DFT results

Crystal	Symmetry	System	Theory	Remark	Volume [Å³ per atom]	observed
Sr2RhGaN	P4/mmm	-	DFT (LDA)	-	21	-
Mg2CdNd	Fm-3m	-	PBEsol+U	-	25	-
CsRbCu4V2S8	Pm	-	DFT-HSE06	-	24	-
In5P4Sb	Imm2	-3.6% biaxial strain in the (100) plane	OFR2	-	26	-
HfTa2C2	Immm	-	SCAN+rVV10	-	13	-
Sr4Sc4In3Ga	I4mm	+2% uniaxial strain along [110]	DFT-PBEsol	-	31	-
ScPdPtSn	F-43m	-	MS-PBEl	-	18	-
Hf2VS2Se3Te	Cm	-	optPBE-vdW	-	25	-
Cu2ZnZrS2Te2	Fmm2	at 4 GPa	DFT-HSE06	-	22	-
Pb3SnS2Se2	Cmmm	-	DFT-PBEsol	-	27	-
La3LuS6	P3m1	-	PET-OMAD-S+D3(BJ) (machine-learned potential)	doubtful: it relaxed to a cell whose proportions differ from the given one's by over 8%	23	-
double perovskite Rb2NaInF6	-	-	PET-MAD-S 1.6 (machine-learned potential)	-	16	-
Zr6PtAl2	P-62m	-	vdW-DF-cx	-	21	-
YTlGeI6	P312	-	SOGGA11-X	-	45	-
HfZr3C4	Pm-3m	-	rSCAN	-	13	-
AlAsO4 (aluminum arsenate)	P2_1	-	HISS+SOC	-	17	AlAsO4 (P3121): volume 13.63 Å³/atom (293 K, diffraction)
SrLi4P2	R-3m	-	r2SCAN+D3(BJ)	-	17	-
MgAl2SnO6	R3	-	rigid-ion Morse (force field)	-	10	-
InVO4 (indium vanadate)	F-43m	-	PBEsol+U	-	27	InVO4 (Cmcm): volume 13.53 Å³/atom (diffraction)
Co2NiAl3	C2/m	-	BEEF-vdW	-	12	-
VZr2CN2	Imm2	-	r2SCAN+rVV10	-	11	-
gamma-molybdenum monocarbide	-	(10-10) plane strained biaxially by +2%	DFT (LDA)	-	10	-
CuAl2-type iron digermanide	-	-0.8% axial strain in the [001] direction	DFT (LDA)	-	13	-
HgPb2I4	C2/m	-	rev-vdW-DF2	-	49	-